First-principles data

According to PBEsol, a two-dimensional (2D) nanosheet of V2Pt3S3Se7 (remark: doubtful) has a valence band maximum below the vacuum level of 4.99 eV.
According to r²SCAN, a (11-20)-oriented Ru3CuAl2 surface (P-3m1, #164) (d_slab = 6.3 Å) has a density of states within about 0.2 eV of the Fermi energy of 1.176 states/eV per atom.
According to DD-RSH-CAM, Al_{Li} in ferroelectric LiTaO3 (substituted fraction x = 1/8) (remark: doubtful: the moment doesn't fit the electron count, so bands are partly filled on this k-mesh) has a theoretical maximum bandgap in the neighbourhood of the Fermi energy of 5.720 eV, a theoretical HOMO-LUMO energy gap ΔE_HL of 0.000 eV, a net spin magnetisation per cell of 0.750 μB and a maximum local spin moment of 0.115 μB. In the lab, undoped LiTaO3 (R3c) shows a band gap of 4.53 eV (powder, diffuse reflectance).
According to PBEsol, a (110)-oriented fergusonite LuNbO4 surface (d_slab = 4.7 Å) has a specific surface energy of 1.06 J/m^2.
According to LDA, Mg2ScCd (I4/mmm, #139) has a theoretical energy band gap of 0.00 eV.
According to PET-MAD-S 1.6 (machine-learned potential), Ag_{Cu} in La2CoCuC (P4/mmm, #123) (substituted fraction x = 1/6) has a substitution energy E_sub of -0.42 eV.
At the HISS level, Na_{Ca} (site 2 of 3) in Ca2MgAg3 (P-3m1, #164) (substituted fraction x = 1/12) shows a density of states within about 0.4 eV of the Fermi energy of 0.408 states/eV per atom.
At the HSE06 level, a (100)-oriented CrAl4 surface (I4/m, #87) (d_slab = 9.7 Å) shows a density of states within about 0.2 eV of the Fermi energy of 0.251 states/eV per atom, a degree of spin polarisation around E_F of -45.98 % and a maximum local spin moment of 3.467 μB.
At the r²SCAN level, a neutral C interstitial in Mo5Cr3N8 (Pmm2) (32-atom cell) shows a maximum atomic displacement in the host lattice of 0.902 Å.
According to HSE06, a (100)-oriented film of MgHf2Ni2 (film thickness ~7 Å, plane indexed on the ordered lattice) has a theoretical energy band gap of 0.00 eV.
According to PBEsol, Ga_{Cd} in Cs3CdCl5 (I4/mcm, #140) (substituted fraction x = 1/4) has a substitution energy E_sub of 1.11 eV.
At the PBEsol+DMFT level, Cu_{Co} in inverse Heusler Fe2CoGe (25% Cu substitution) shows a largest long-lived d-shell local moment in the paramagnetic state of 2.418 μB and a max. d-shell μ_inst of 2.650 μB.
At the PBEsol level, Se_{P} (site 5 of 5) in In5GaP5As (Cm, #8) (substituted fraction x = 1/15) (remark: doubtful) shows a substitution energy E_sub of -0.04 eV.
According to LDA, a sheet of CuC2NH2Br has a valence band maximum below the vacuum level of 4.70 eV.
According to r²SCAN, a (11-20)-oriented GdTlSe2 surface (R-3m, #166) (d_slab = 8.3 Å) has a valence band maximum below the vacuum level of 4.64 eV.
According to EV93, V2Mo7 (P-3m1, #164) has a density of states within about 0.4 eV of the Fermi energy of 0.577 states/eV per atom.